Calculated properties

a learned potential, on a structure that the potential relaxed and DFT didn't run on Au4Ba3CsPt2Zn2 (P-3m1) finished: V_MLIP (MLIP-relaxed geometry, not DFT-relaxed) = 27.49 Å³/atom, MLFF formation energy E_form of the MLFF-optimised structure without DFT re-optimisation = -0.478 eV/atom, machine-learned force field energy above the hull of competing phases (MLFF-optimised geometry, not optimised by DFT) = 128 meV/atom
r²SCAN run on Mg2Cu3Ge (P63/mmc), (11-23) surface finished: surface energy = 1.3 J m⁻²
r²SCAN run on C4O2Ti9 (P-3c1), (10-12) surface plane finished: surface energy = 2.2 J m⁻²
HSE06 run on BiKMg (P4/nmm) finished: calculated energy gap = 1.1 eV [observed: band gap = 0.02 eV (single crystal, 5.2 K, scanning tunnelling spectroscopy)]
r²SCAN run on B2MoTi (Amm2) finished: shear modulus of elasticity = 226 GPa, elastic modulus (E) = 533 GPa
r²SCAN run on YPt3Be2 (P6/mmm) finished: density ρ = 12.87 g/cc, cohesive energy = 5.84 eV/atom, density of states at the Fermi energy = 0.227 per eV per atom
r²SCAN run on KRh4Zn2As2 (P4/mmm) finished: enthalpy of formation = -0.5 eV/atom
GGA-PBEsol run on pyrochlore thallium niobate finished: shear modulus of elasticity = 78 GPa, elastic modulus (E) = 196 GPa
HSE06 run on lead diselenite (C2/c) finished: calculated minimum direct band gap = 3.90 eV, calculated band gap with SOC = 3.73 eV
r²SCAN run on NiSnY (Pnma) finished: density ρ = 7.28 g/cc, decomposition energy ΔEd (compound minus competing phases) = -40 meV/atom, cohesive energy = 4.72 eV/atom, density of states at the Fermi energy = 0.52 per eV per atom
r2SCAN+rVV10 run on C16Ca3I2 (R-3m) finished: bulk elastic modulus = 78 GPa
r²SCAN run on copper aluminate spinel finished: atomic volume = 9 Å³/atom [observed: volume = 9.33 Å³/atom (diffraction)]